Calculated properties

At the DFT-PBEsol level, Hf2Ir in P4/mmm shows a density ρ of 16.49 g/cm3, a mean nearest-neighbour (NN) spacing of 2.845 Å, a unit-cell edge length a of 3.286 Å, a c lattice constant of 10.24 Å and an average distance from the Ir site to its 8 nearest neighbors of 2.806 Å.

At the DFT (r2SCAN) level, ordered VMo0.5W0.5 in Pmmm shows a density ρ of 10.93 g/cm3, a mean nearest-neighbour (NN) spacing of 2.622 Å, a mean Mo–neighbor distance (8 nearest neighbors) of 2.661 Å and a mean W–neighbor distance (8 nearest neighbors) of 2.661 Å.

According to DFT (r2SCAN), Lu3GaSiGe3O14 in C2/m has a density ρ of 7.874 g/cm3, a mean nearest-neighbour (NN) spacing of 1.887 Å, a unit-cell edge length a of 11.70 Å, a b lattice parameter of 6.912 Å, a c lattice constant of 6.755 Å and an angle β between the conventional lattice vectors a and c of 124.7 degrees.

According to DFT (r2SCAN), BaNiSi2 in R3m has a density ρ of 5.043 g/cm3, a mean nearest-neighbour (NN) spacing of 2.577 Å, a unit-cell edge length a of 3.949 Å, a c lattice constant of 18.44 Å and an average distance from the Ba site to its 11 nearest neighbors of 3.465 Å.

At the DFT (r2SCAN) level, Cu3BS4 in I-42m shows a density ρ of 4.365 g/cm3, a mean nearest-neighbour (NN) spacing of 2.054 Å, a unit-cell edge length a of 5.016 Å, a c lattice constant of 9.967 Å and an average distance from the B site to its 4 nearest neighbors of 1.932 Å.

At the r2SCAN+D3(BJ) level, AgSbAsF12 in P1 shows a density ρ of 4.347 g/cm3, a mean nearest-neighbour (NN) spacing of 1.839 Å, a b lattice parameter of 5.327 Å, a c lattice constant of 8.499 Å, a mean Sb–neighbor distance (6 nearest neighbors) of 1.904 Å and a mean As–neighbor distance (6 nearest neighbors) of 1.751 Å.

At the DFT-PBEsol level, Zr2CrZn3 in R-3m shows a density ρ of 7.516 g/cm3, a mean nearest-neighbour (NN) spacing of 2.689 Å, a unit-cell edge length a of 5.072 Å, a c lattice constant of 12.81 Å and an average distance from the Cr site to its 6 nearest neighbors of 2.589 Å.

At the DFT (r2SCAN) level, NbAgAu in P63/mmc shows a density ρ of 12.85 g/cm3, a mean nearest-neighbour (NN) spacing of 2.705 Å, a unit-cell edge length a of 4.670 Å, a c lattice constant of 5.445 Å and an average distance from the Au site to its 11 nearest neighbors of 2.878 Å.

Experiment gives BaS3 (P-421m) a density of 3.94 g/cm³ (single crystal, X-ray density, X-ray diffraction). At the DFT (r2SCAN) level, barium trisulfide in Cmcm shows a density ρ of 3.183 g/cm3, a mean nearest-neighbour (NN) spacing of 2.338 Å, a unit-cell edge length a of 7.951 Å, a b lattice parameter of 10.46 Å, a c lattice constant of 5.860 Å and a mean first-shell distance at the S site of 2.073 Å.

According to DFT (r2SCAN), LuScTi2O7 in C2 has a density ρ of 4.745 g/cm3, a mean nearest-neighbour (NN) spacing of 1.883 Å, a unit-cell edge length a of 6.479 Å, a b lattice parameter of 9.051 Å, a c lattice constant of 5.190 Å and an angle β between the conventional lattice vectors a and c of 100.4 degrees.

At the DFT (r2SCAN) level, Zr2GeSi2 in C2/c shows a density ρ of 5.960 g/cm3, a mean nearest-neighbour (NN) spacing of 2.652 Å, a unit-cell edge length a of 8.827 Å, a b lattice parameter of 5.711 Å, a c lattice constant of 7.140 Å and an angle β between the conventional lattice vectors a and c of 105.5 degrees.

At the r2SCAN+D3(BJ) level, Zr3PtSe8 in P-3m1 shows a density ρ of 6.236 g/cm3, a mean nearest-neighbour (NN) spacing of 2.643 Å, a unit-cell edge length a of 3.762 Å, a c lattice constant of 23.91 Å and an average distance from the Zr site to its 6 nearest neighbors of 2.685 Å.

According to DFT (r2SCAN), Ti2PtAl3 in P3m1 has a density ρ of 6.362 g/cm3, a mean nearest-neighbour (NN) spacing of 2.705 Å, a unit-cell edge length a of 2.922 Å, a c lattice constant of 13.12 Å and an average distance from the Pt site to its 12 nearest neighbors of 2.771 Å.

At the DFT (r2SCAN) level, Nb2TiMo4 in R3m shows a density ρ of 9.013 g/cm3, a mean nearest-neighbour (NN) spacing of 2.717 Å, a unit-cell edge length a of 4.506 Å, a c lattice constant of 19.41 Å and an average distance from the Ti site to its 8 nearest neighbors of 2.783 Å.

According to DFT (r2SCAN), Zr4PdPtSi4 in C2/m has a density ρ of 7.628 g/cm3, a mean nearest-neighbour (NN) spacing of 2.552 Å, a unit-cell edge length a of 9.091 Å, a b lattice parameter of 5.399 Å, a c lattice constant of 7.604 Å and an angle β between the conventional lattice vectors a and c of 114.7 degrees.

At the DFT (r2SCAN) level, Ag2NbAsO6 in P-1 shows a density ρ of 5.524 g/cm3, a mean nearest-neighbour (NN) spacing of 1.834 Å, a unit-cell edge length a of 6.410 Å, a b lattice parameter of 6.714 Å, a c lattice constant of 7.412 Å and an average distance from the Nb site to its 4 nearest neighbors of 1.939 Å.

At the DFT (r2SCAN) level, Ga2SbTe2Se2 in Cm shows a density ρ of 5.304 g/cm3, a mean nearest-neighbour (NN) spacing of 2.565 Å, a unit-cell edge length a of 11.33 Å, a b lattice parameter of 6.559 Å, a c lattice constant of 8.019 Å and an angle β between the conventional lattice vectors a and c of 134.9 degrees.

According to DFT (r2SCAN), HfFeIrIn in F-43m (under biaxial strain of +1.2% in the (110) plane) has a density ρ of 13.88 g/cm3, a mean nearest-neighbour (NN) spacing of 2.740 Å, a min. Fe–1NN distance of 2.738 Å, a distance from Fe to its farthest first-shell neighbor of 2.784 Å and a strain along the (110) plane normal of -0.838 %.

At the DFT-PBEsol level, ordered Ti0.25Hf0.25Zr0.5 in P4/mmm shows a density ρ of 8.196 g/cm3, a mean nearest-neighbour (NN) spacing of 3.077 Å, a unit-cell edge length a of 4.351 Å, a c lattice constant of 4.374 Å and an average distance from the Ti site to its 12 nearest neighbors of 3.082 Å.

At the DFT (r2SCAN) level, ZrPtGe in F-43m (under biaxial strain of -4.5% in the (001) plane) shows a density ρ of 10.54 g/cm3, a mean nearest-neighbour (NN) spacing of 2.644 Å, a min. Pt–1NN distance of 2.644 Å, a distance from Pt to its farthest first-shell neighbor of 2.644 Å and a strain along the (001) plane normal of 5.564 %.

According to hybrid DFT (HSE06), PbLa2TiO6 in R-3 has a density ρ of 6.981 g/cm3, a mean nearest-neighbour (NN) spacing of 2.104 Å, a unit-cell edge length a of 6.075 Å, a c lattice constant of 14.04 Å and an average distance from the Pb site to its 6 nearest neighbors of 2.505 Å.

When unstrained CaO (Fm-3m) is measured, the density is 3.32 g/cm³ (293 K, approximate). According to DFT (r2SCAN), calcia (uniaxial [110] strain of -0.8%) has a density ρ of 3.394 g/cm3, a mean nearest-neighbour (NN) spacing of 2.390 Å, a min. Ca–1NN distance of 2.390 Å, a distance from Ca to its farthest first-shell neighbor of 2.401 Å and an average lateral strain of 0.176 %.

At the DFT (r2SCAN) level, W2Al2SO7 in Imm2 shows a density ρ of 6.990 g/cm3, a mean nearest-neighbour (NN) spacing of 1.864 Å, a unit-cell edge length a of 5.867 Å, a b lattice parameter of 6.447 Å, a c lattice constant of 7.106 Å and a mean O–neighbor distance (3 nearest neighbors) of 2.006 Å.

In experiments on MgSiAs2 (I-42d), a = 5.908, c = 10.6 Å. According to DFT (r2SCAN), chalcopyrite magnesium silicon arsenide has a density ρ of 3.593 g/cm3, a mean nearest-neighbour (NN) spacing of 2.424 Å, a unit-cell edge length a of 5.911 Å, a c lattice constant of 10.70 Å and an average distance from the Mg site to its 4 nearest neighbors of 2.614 Å.

At the DFT-PBEsol level, BaZn2GeAl in I4mm shows a density ρ of 5.744 g/cm3, a mean nearest-neighbour (NN) spacing of 2.765 Å, a unit-cell edge length a of 4.443 Å, a c lattice constant of 10.77 Å and an average distance from the Al site to its 5 nearest neighbors of 2.608 Å.

According to DFT (r2SCAN), Mg3Cu2In in P4/mmm has a density ρ of 4.947 g/cm3, a mean nearest-neighbour (NN) spacing of 2.779 Å, a unit-cell edge length a of 3.142 Å, a c lattice constant of 10.71 Å and an average distance from the Cu site to its 13 nearest neighbors of 2.867 Å.

According to DFT (r2SCAN), TiMo2SiC2 in P63/mmc has a density ρ of 6.896 g/cm3, a mean nearest-neighbour (NN) spacing of 2.215 Å, a unit-cell edge length a of 3.048 Å, a c lattice constant of 17.47 Å and an average distance from the Si site to its 12 nearest neighbors of 2.816 Å.

According to r2SCAN+D3(BJ), TeSbBr in P3m1 has a density ρ of 5.494 g/cm3, a mean nearest-neighbour (NN) spacing of 2.987 Å, a unit-cell edge length a of 4.180 Å, a c lattice constant of 6.576 Å and an average distance from the Sb site to its 6 nearest neighbors of 3.001 Å.

At the hybrid DFT (HSE06) level, CuInSnTe3Se in P1 shows a density ρ of 5.663 g/cm3, a mean nearest-neighbour (NN) spacing of 2.582 Å, a unit-cell edge length a of 6.046 Å, a b lattice parameter of 6.052 Å, a c lattice constant of 7.380 Å and an average distance from the Cu site to its 4 nearest neighbors of 2.596 Å.

At the DFT (r2SCAN) level, Rb2ZnO2 in Ibam shows a density ρ of 4.734 g/cm3, a mean nearest-neighbour (NN) spacing of 2.335 Å, a unit-cell edge length a of 6.244 Å, a b lattice parameter of 11.03 Å, a c lattice constant of 5.468 Å and an average distance from the Rb site to its 10 nearest neighbors of 3.097 Å.

According to DFT (r2SCAN), ordered Mo0.5W1.5N in Pmm2 has a density ρ of 15.52 g/cm3, a mean nearest-neighbour (NN) spacing of 2.131 Å, a unit-cell edge length a of 2.877 Å, a b lattice parameter of 4.181 Å, a c lattice constant of 6.006 Å and a mean Mo–neighbor distance (2 nearest neighbors) of 2.161 Å.

According to hybrid DFT (HSE06), ordered CaAs0.25P2.75 in P1 has a density ρ of 2.655 g/cm3, a mean nearest-neighbour (NN) spacing of 2.380 Å, a unit-cell edge length a of 5.902 Å, a b lattice parameter of 7.808 Å, a c lattice constant of 8.380 Å and an average distance from the Ca site to its 10 nearest neighbors of 3.239 Å.